W2MoSe6 in P-6m2, -1.5% biaxial strain in the (0001) plane
functional: rev-vdW-DF2
energy relative to the unstrained cell: 6.770 meV/atom
mean in-plane stress, positive in tension: -3.402 GPa

Co5NiSi6 in C2/m
functional: r²SCAN
net magnetic moment: 0.27 μB per atom

In2AlAs3 in No. 139, at the lattice parameters of In2GaAs3
functional: r²SCAN
density of states within about 0.2 eV of the Fermi level: 0.478 states/eV per atom

HgGe2SnS4 in No. 65
functional: r²SCAN
density: 5.782 g/cm³
mean distance to the nearest neighbour: 2.763 Å
lattice constant a: 7.778 Å
lattice constant b: 11.13 Å
lattice constant c: 3.932 Å
mean distance from the Ge site to its 6 nearest neighbours: 2.771 Å

BaSrAl4Ge4 in No. 65, [100]–[001] shear strain: +3%
functional: PET-OMat-S (machine-learned potential)
remark: doubtful: it relaxed to a cell whose proportions differ from the given one's by over 8%
energy relative to the unstrained cell: 1.572 meV/atom
shear stress: 0.780 GPa

Ir2NiRhAl2 in No. 99, pressure: 5 GPa
functional: r²SCAN
lattice constant a: 2.826 Å
lattice constant c: 19.35 Å
density: 12.89 g/cm³
mean distance to the nearest neighbour: 2.521 Å
mean distance from the Ir site to its first shell of neighbours: 2.738 Å

Mn2Pd3Ni3 in No. 47
functional: PBEsol+SOC
density of states within about 0.2 eV of the Fermi level: 0.982 states/eV per atom
largest spin moment on one atom: 3.476 μB
largest orbital moment on one atom, in size: 0.038 μB

La6GePb2 in No. 38, at the lattice parameters of La6GeSb2
functional: LDA
density of states within about 0.2 eV of the Fermi level: 0.934 states/eV per atom

fergusonite LaNbO4 in No. 15, [100]–[010] shear strain: +0.75%
functional: HSE06
mean distance to the nearest neighbour: 1.961 Å
shortest distance from Nb to its first shell of neighbours: 1.839 Å
longest distance from Nb to its first shell of neighbours: 1.893 Å

Ti6PdSe2 in No. 189
functional: PET-OMat-S (machine-learned potential)
formation energy: -0.60 eV per atom

C4H5IN2O in No. 2, pressure: 2 GPa
functional: TASK
calculated band gap: 4.20 eV

NbW6Mo in No. 123
functional: LDA
density of states within about 0.2 eV of the Fermi level: 0.404 states/eV per atom

MnFe2Co4Pt2 in P3m1, -1% biaxial strain in the (0001) plane
functional: HSE06
remark: doubtful: the cells may be in different spin or electronic states, so their differences needn't come from the stated change
net magnetic moment: 2.02 μB per atom

HfFeSb in No. 186
functional: HSE06
density of states within about 0.2 eV of the Fermi level: 0.287 states/eV per atom
spin polarisation near the Fermi level: -23.48 %
largest spin moment on one atom: 2.377 μB

Ca8Cu in Fm-3m
functional: PET-OMat-S (machine-learned potential)
remark: without LO-TO splitting
highest zone-center phonon frequency: 190 cm⁻¹

V4WC4N in No. 166
functional: optB86b-vdW
calculated band gap: 0.00 eV

Au2CoSn in No. 123
functional: r²SCAN
remark: doubtful: it relaxed to a cell whose proportions differ from the given one's by over 8%
formation energy: 0.21 eV per atom

Fe2WCSn in No. 123
functional: PBEsol+DMFT
largest lasting moment of a d shell in the paramagnet: 1.491 μB
largest instantaneous moment of a d shell: 2.132 μB
mass enhancement of the quasiparticles: 4.030

NiPd2CuSn2 in Immm, on the lattice of NiAu2CuSn2
functional: GGA-PBEsol
density of states within about 0.2 eV of the Fermi level: 0.628 states/eV per atom

ZnHfO3 in R3c
functional: mTASK
calculated smallest direct gap: 5.595 eV

HfFe6Ir in No. 123
functional: WC
remark: doubtful
magnetocrystalline anisotropy (positive for an easy axis): -0.038 meV/atom
magnetocrystalline anisotropy per volume (positive for an easy axis): -0.486 MJ/m³

Fe5Ge7 in No. 107
functional: MACE-MPA-0 (machine-learned potential)
elastic constant C44: 50.07 GPa
Poisson's ratio (Hill average): 0.264
longitudinal speed of sound in a polycrystal: 4.707 km/s
transverse speed of sound in a polycrystal: 2.667 km/s
elastic Debye temperature: 362.0 K

wolframite-type GaTaO4, +2% isotropic strain within the (010) plane
functional: HSE06
calculated band gap: 4.96 eV
expt.: unstrained GaTaO4 (P2/c): band gap = 4.61 eV (powder, diffuse reflectance)

NbCrSe5 in No. 11
functional: HSE12s
largest spin moment on one atom: 3.182 μB